Computed values

According to DFT (LDA), BaCaZnN2 in Cmcm has an E_form of -0.77 eV atom⁻¹.

According to DFT-PBE, an isolated sheet of Bi3SbTe6 has an electron affinity (EA) of 4.45 eV.

According to DFT-PBE, the Sn_In defect (site 2 of 3) in ordered In0.6Ga0.4P0.6As0.4 in Cm (site fraction 1/9) (remark: doubtful) has a substitution energy E_sub of 0.78 eV.

At the DFT-PBEsol level, the (11-20) surface of AgCu2Sn in P-6m2 (4.1 Å film) shows a surface energy per unit area of 0.95 J m-2.

At the DFT (LDA) level, VCrP2Se8 in C2 shows a calculated band gap of 0.00 eV.

At the DFT-PBEsol level, the Zn_Co defect in Ti-Mo-Co compound TiMoCo in Ima2 (site fraction 1/8) shows a DOS within ~0.4 eV of E_F of 1.071 states/eV per atom.

At the DFT-PBE level, GeSi2N4 in Cc shows a calculated largest gap near E_F of 3.472 eV and a calculated gap between the highest occupied and lowest unoccupied levels of 3.472 eV.

Measurements on NaAlF4 (Cmcm) find a volume of 11.84 Å³/atom (diffraction). According to PET-MAD-S 1.6 (machine-learned potential), NaAlF4 in Cmcm has a cell volume per atom of 11.8 Å³/atom.

Experiment gives Y3InC (Pm-3m) a = 4.902 Å (single crystal, single-crystal diffraction). According to DFT (r2SCAN), antiperovskite Y3InC has a lattice parameter a of 4.919 Å.

According to PW91, Ni6GaSi in P4/mmm (remark: doubtful) has a DOS within ~0.4 eV of E_F of 0.716 states/eV per atom.

According to DFT-PBEsol, Sc3In3Ga2BAl3N12 in P3 has a directionally averaged hole effective mass (harmonic mean) of 0.772 m_0, a Voigt–Reuss–Hill shear modulus of 68.04 GPa, a polycrystalline Young's modulus (Hill) of 179.9 GPa, a maximum zone-centre vibrational frequency of the computational cell of 761.1 1/cm, a mixing enthalpy with respect to P31m Sc3Ga5BAl3N12 and P31m Sc3In5BAl3N12 of 8.114 meV per atom and a ν (Hill average) of 0.322.

At the DFT (LDA) level, the Vac_O^0 defect (6-fold site) in Ba3TiO5 (barium titanium oxide) in I4/mcm (periodic cell with 36 atoms) shows a mean outward relaxation of the nearest neighbours around the defect of 0.082 Å and a largest displacement magnitude among host-lattice atoms of 0.228 Å.

At the DFT-PBEsol level, the Zr_Ti defect in ordered Hf0.75Ti0.25N in Pm-3m (site fraction 1/4) (remark: doubtful) shows a substitution energy E_sub of -0.18 eV.

According to DFT-PBEsol, ScZnAlO4 (scandium zinc aluminum oxide) in R3m has a cell volume per atom of 11.3 Å³/atom.

According to MACE-MPA-0 (machine-learned potential), the (110) facet of La2CuSi (lanthanum copper silicide) in P4/mmm (7.7 Å thick film) has a surface energy per unit area of 0.70 J m-2.

At the PBE+D3(BJ) level, an isolated sheet of HfSn2S6 (hafnium tin sulfide) in C2/m (2-layer) shows a directionally averaged hole effective mass (harmonic mean) of 0.416 m_0.